First-principles data

| crystal | symmetry | system | functional | result | lab value |
|---|---|---|---|---|---|
| Pd2AuIn | P4/mmm, no. 123 | - | DFT (r2SCAN) | elastic constant C13 131.6 GPa; elastic constant C33 205.9 GPa; elastic constant C44 75.99 GPa; ν_H 0.337; polycrystalline longitudinal elastic wave velocity v_l 4.198 km s⁻¹; aggregate shear-wave velocity V_S 2.082 km s⁻¹ | - |
| MgLi2SiS4 | I-42m, no. 121 | - | DFT-PBEsol | elastic constant C13 35.14 GPa; elastic constant C33 53.65 GPa; elastic constant C44 22.21 GPa; ν_H 0.322; polycrystalline longitudinal elastic wave velocity v_l 5.875 km s⁻¹; aggregate shear-wave velocity V_S 3.011 km s⁻¹ | - |
| Rb2KCu3P2 | R-3m | - | DFT-PBEsol | elastic constant C13 21.35 GPa; elastic constant C33 54.09 GPa; elastic constant C44 11.40 GPa; 50th-percentile optical transition energy 3.481 eV; ν_H 0.347; polycrystalline longitudinal elastic wave velocity v_l 3.187 km s⁻¹ | - |
| KScTe2 | R-3m | - | AM05 | elastic constant C13 18.16 GPa; elastic constant C33 53.20 GPa; elastic constant C44 19.38 GPa; ν_H 0.246; polycrystalline longitudinal elastic wave velocity v_l 3.549 km s⁻¹; aggregate shear-wave velocity V_S 2.060 km s⁻¹ | - |
| CaH2Te2 | P-3m1, no. 164 | - | r2SCAN+rVV10 | elastic constant C13 7.48 GPa; elastic constant C33 17.38 GPa; elastic constant C44 9.46 GPa; ν_H 0.325 | - |
| CsNaZn2P2 | P4mm | - | DFT-PBEsol | elastic constant C13 11.89 GPa; elastic constant C33 29.61 GPa; elastic constant C44 4.61 GPa; ν_H 0.296 | - |
| CuAlS2 | P42/m, no. 84 | at the lattice parameters of CuAlSe2 | DFT (r2SCAN) | elastic constant C13 0.03 GPa; elastic constant C33 64.39 GPa; elastic constant C44 3.83 GPa; ν_H 0.152; polycrystalline longitudinal elastic wave velocity v_l 2.562 km s⁻¹; aggregate shear-wave velocity V_S 1.642 km s⁻¹ | - |
| CuFePb | P4/nmm, no. 129 | - | rVV10 | elastic constant C13 52.35 GPa; elastic constant C33 69.31 GPa; elastic constant C44 37.69 GPa; largest local spin magnetic moment μ_spin 2.519 Bohr magnetons; local orbital moment on the most magnetic species 0.065 Bohr magnetons; ν_H 0.325 | - |
| Sr2Ag2CoO2Se2 | I4/mmm, no. 139 | - | DFT (r2SCAN) | elastic constant C13 45.64 GPa; elastic constant C33 88.43 GPa; elastic constant C44 34.33 GPa; largest local spin magnetic moment μ_spin 2.396 Bohr magnetons; ν_H 0.277; polycrystalline longitudinal elastic wave velocity v_l 4.410 km s⁻¹ | ordered moment = 3.7 μB (for Co, 5 K, powder neutron diffraction) |
| Ta2W2Co | I4/mmm | on the lattice of Ta2W2Ru | DFT-PBEsol | elastic constant C13 151.8 GPa; elastic constant C33 286.9 GPa; elastic constant C44 89.04 GPa; largest local spin magnetic moment μ_spin 1.311 Bohr magnetons; ν_H 0.326; polycrystalline longitudinal elastic wave velocity v_l 4.483 km s⁻¹ | - |
| TaPd | P4/nmm, no. 129 | - | DFT (r2SCAN) | elastic constant C13 173.0 GPa; elastic constant C33 294.1 GPa; elastic constant C44 118.6 GPa; ν_H 0.352 | - |
| Ba2BiH | P4/nmm | - | vdW-DF3-opt2 | elastic constant C13 11.63 GPa; elastic constant C33 77.81 GPa; elastic constant C44 14.83 GPa; ν_H 0.227; polycrystalline longitudinal elastic wave velocity v_l 3.057 km s⁻¹; aggregate shear-wave velocity V_S 1.817 km s⁻¹ | - |